hcp Al (space group P63/mmc) | rev-vdW-DF2 | density of states within about 0.2 eV of the Fermi level: 0.429 states/eV per atom | mean Fermi velocity: 14.82 10⁵ m/s
rocksalt HfN (space group Fm3̄m) | rSCAN | volume: 11 Å³/atom; vs experiment: volume = 11.53 Å³/atom (diffraction)
monoclinic ZnCr₂O₂Se₂ (space group Cm), nonmagnetic calculation | PBEsol+U (remark: doubtful: it includes the strain energy of another functional's geometry) | energy relative to the ferromagnetic start: 1816 meV per Cr atom
bcc Fe (space group Im3̄m) | GGA-PBEsol | net moment: 2.2 μB/atom; vs experiment: saturation moment per atom = 2.218 μB (0 K)
ζ′-Ag₂Ga, P = 1.5 GPa | GGA-PBEsol | lattice constant a: 7.594 Å | lattice constant c: 2.890 Å | density: 9.853 g/cm³ | mean distance to the nearest neighbour: 2.694 Å | shortest distance from Ag to its first shell of neighbours: 2.651 Å | longest distance from Ag to its first shell of neighbours: 2.940 Å
Ir3Al (space group P-3m1), on the lattice of Co3Al | GGA-PBE | mean distance to the nearest neighbour: 2.441 Å | mean distance from the Ir site to its 12 nearest neighbours: 2.555 Å
orthorhombic Sr₂CaF₆ (space group Immm), (001)-plane biaxial strain: +2.4% | PBE+D3 | energy relative to the unstrained cell: 7.198 meV/atom | mean in-plane stress, positive in tension: 3.004 GPa
trigonal MgZn₃O₄ (space group P3m1) | r²SCAN | mean electron mass: 0.25 m_e